First-principles data

formula & space group & system & theory & remark & ionisation energy [eV] & measured \\
\hline
AuCsBr₃ perovskite & No. 139 & (1 0 0) slab, 15.9 Å film & revTPSS & - & 6.3 & - \\
Janus SnSSe & P3m1 & two-dimensional structure, 5L & HSE06@PBE & doubtful & 5.7 & - \\
ZrNCl & R$\bar{3}$m & two-dimensional structure, 2L & GGA-PBEsol & - & 6.6 & - \\
C & Fd-3m & (110) surface, 3.8 Å film, hydrogen-capped & HSE06@PBE & - & 4.5 & - \\
zincblende CdO & - & (110) slab, film thickness 7.3 Å & GGA-PBEsol & - & 5.8 & - \\
zinc-blende CdS & F-43m & (110) surface, 8.4 Å film & PW91 & - & 6.1 & CdS (phase not stated): ionisation energy = 6.7 eV (single crystal, (110) face, 1x1 surface) \\
YSc$_2$N$_3$ & Cmcm & (001) slab, film thickness 11.7 Å & r2SCAN+D3(BJ)-ATM & - & 3.4 & - \\
2H-AlN & - & (10$\bar{1}$0) slab, film thickness 8.1 Å & PBEsol+D3(BJ) & - & 5.7 & AlN (P63mc): ionisation energy = 9.5 eV (air-exposed epitaxial film, unchanged after sputter and anneal, synchrotron ARUPS) \\
alpha-GeSe & Pnma & two-dimensional structure, 1 layer thick & r2SCAN+rVV10 & - & 4.8 & GeSe (orthorhombic layered, Pnma): ionisation energy = 5.48 eV (XPS) \\
R-Nb$_2$O$_5$ & - & (100) slab, film thickness 19.3 Å & RPBE & - & 5.4 & Nb2O5 (phase not stated): ionisation energy = 7.79 eV \\
NaNO2 & Imm2 & (010) surface, 13.7 Å film & GGA-PBE & - & 6.3 & - \\
zincblende HgSe & F$\bar{4}$3m & (110) slab, film thickness 20.0 Å & LAK & - & 5.5 & HgSe (F-43m): ionisation energy = 5.8 eV (photoelectric threshold) \\
K$_4$PtPd & R$\bar{3}$m & (11$\bar{2}$0) slab, film thickness 5.4 Å & vdW-DF & - & 2.2 & - \\
c-Si & - & (111) slab, H-terminated 12.6 Å slab & rSCAN & - & 4.9 & - \\
SiAs & - & two-dimensional structure & WC & - & 5.3 & - \\
3R-MoS2 & R3m & sheet, 4 layers & HSE06@PBE & doubtful & 5.5 & MoS2 (2H monolayer, P63/mmc): ionisation energy = 6.02 eV (monolayer, UPS) \\